Calculations on ZrGa₂ (space group P6/mmm, #191) with AM05 yield a cell volume per atom of 17 A^3/atom. When ZrGa2 (Cmmm) is measured, the volume is 17.69 Å³/atom (diffraction).

Calculations on CoAlGe (space group P4/nmm, #129) (biaxially strained by -1% in the (110) plane) with r²SCAN+SOC yield a magnetic moment per atom of 0.2 μB/atom.

With r2SCAN meta-GGA, we obtain for PbGaAlS₄ (space group P4/nbm, #125) a reciprocal of the direction-averaged inverse hole effective mass of 0.458 m_0.

With PET-OMat-S (machine-learned potential), we obtain for TiWMo2Si8 (space group P4/mmm) a lowest q = 0 optical phonon frequency ν_opt (minus sign if imaginary) of 102.5 1/cm.

Calculations on Ca₂CdAl₇ (space group P4mm, #99) with PET-OMAD-S (machine-learned potential) yield a lowest q = 0 optical phonon frequency ν_opt (minus sign if imaginary) of 58.51 1/cm.

With DD-PBE0, we obtain for InTaF₆ (space group R3̄, #148) a calculated energy band gap of 7.2 eV.

Calculations on SrCo₃AlGa (space group P6₃/mmc, #194) with PBEsol+DMFT yield a largest local d moment surviving at long times in the paramagnet of 0.636 Bohr magnetons, a largest instantaneous d-shell magnetic moment of 1.466 Bohr magnetons and a quasiparticle mass enhancement 1/Z of 2.393.

With DFT-LDA, we obtain for K₂PbZnF₆ (space group Fm3̄m, #225) a cell volume per atom of 16 A^3/atom.

Calculations on MgDy₂Co₂ (space group Immm, #71) (1.5 GPa) with PET-OMat-S (machine-learned potential) (remark: without LO-TO splitting) yield a highest Γ-point phonon frequency of 277 1/cm.

With HSE06 hybrid DFT, we obtain for tungsten (space group Pm3̄n, #223) (biaxially strained by +0.75% in the (001) plane) (remark: without LO-TO splitting) a highest Γ-point phonon frequency of 249 1/cm.

With r²SCAN+rVV10, we obtain for LaMnBiO₆ (space group P312, #149) (remark: not the ground state) a cell volume per atom of 14 A^3/atom.

Calculations on Ta₂CAs (space group R3m, #160) with HSE06 hybrid DFT yield a DOS near E_F (about ±0.2 eV) of 0.348 states/eV per atom and a mean magnitude of the group velocity on the Fermi surface of 7.313 10⁵ m/s.

With r2SCAN meta-GGA, we obtain for Fe₂Co (space group P3̄m1, #164) (biaxially strained by +3% in the (0001) plane) a lowest q = 0 optical phonon frequency ν_opt (minus sign if imaginary) of 195.2 1/cm.

Calculations on ordered Si₀.₁₂₅Ge₀.₈₇₅ (space group P4̄m2, #115) with GGA-PBEsol yield a cell volume per atom of 23 A^3/atom.

With HSE06+D3(BJ), we obtain for ordered In₀.₇₅Ga₀.₂₅Te₀.₅Se₀.₂₅S₀.₂₅ (space group Cm, #8) ([001]–[010] shear strain: +2.25%) a lowest q = 0 optical phonon frequency ν_opt (minus sign if imaginary) of 39.99 1/cm.

Calculations on V2Fe (space group P-3m1) (at 5 GPa) with WC yield a DOS near E_F (about ±0.2 eV) of 0.587 states/eV per atom.

Calculations on ZrSn₂S₆ (space group R3̄, #148) (cell parameters taken from ZrSn₂Se₆) with HSE06+D3(BJ) yield a calculated energy band gap of 1.3 eV.

Calculations on ordered Ga₁.₇₅Al₀.₂₅NP (space group P3m1, #156) with GGA-PBEsol yield a cell volume per atom of 15 A^3/atom.

Calculations on NaGaS₂ (space group I4̄2d, #122) with GGA-PBEsol yield a static relative permittivity of 9.

Calculations on Cs₂WO₂S₂ (space group C2/c, #15) with LAK yield a calculated energy band gap of 3.3 eV.

Calculations on TaPt (space group Cmcm, #63) with r²SCAN+SOC yield a formation energy of -0.6 eV atom⁻¹.

Calculations on Y₂HfN (space group Immm, #71) with r2SCAN meta-GGA yield a cell volume per atom of 22 A^3/atom.

With DFT-LDA, we obtain for Sn₂PbSi (space group R3m, #160) (cell parameters taken from Sn₂GeSi) a calculated energy band gap of 0.0 eV.

With r2SCAN meta-GGA, we obtain for FrKCl₂ (space group R3̄m, #166) a cell volume per atom of 38 A^3/atom.

Calculations on NaCaLaH₆ (space group P3, #143) with GGA-PBEsol yield a lowest q = 0 optical phonon frequency ν_opt (minus sign if imaginary) of 33.30 1/cm, an average high-frequency dielectric constant of 4.938, a direction-averaged n(0) of 2.222 and a Δn (n_e − n_o) of 0.031.

With PBEsol0, we obtain for In₅N₂As₃ (space group I4̄m2, #119) a calculated energy band gap of 0.3 eV.

Calculations on CaMg2Pt3 (space group P4/mmm) with GGA-PBEsol yield a lowest q = 0 optical phonon frequency ν_opt (minus sign if imaginary) of 63.05 1/cm.

Calculations on AlBP₂ (space group P3m1, #156) (10 GPa) with PBEsol+D3(BJ) yield a cell volume per atom of 14 A^3/atom.

Calculations on wurtzite-stannite Ag₂ZnSiS₄ (biaxially strained by +1% in the (001) plane) with PBEsol+D3 yield a cell volume per atom of 20 A^3/atom.

With PET-MAD-S 1.6 (machine-learned potential), we obtain for Be₃Cd₃Se₂Te₄ (space group P3m1, #156) a C44 of 15.10 GPa, a VRH Poisson's ratio of 0.334, a longitudinal wave velocity of the polycrystalline aggregate of 3.607 km s⁻¹, a transverse elastic wave velocity in the polycrystal of 1.800 km s⁻¹ and an elastic-constant Debye temperature T_D of 201.1 K.

Calculations on AgZnAlSe3 (space group P1) with HSE06 hybrid DFT yield a cell volume per atom of 24 A^3/atom.

With HSE06 hybrid DFT, we obtain for AgSeF₆ (space group Fm3̄m, #225) (cell parameters taken from AgTeF₆) a calculated energy band gap of 0.0 eV.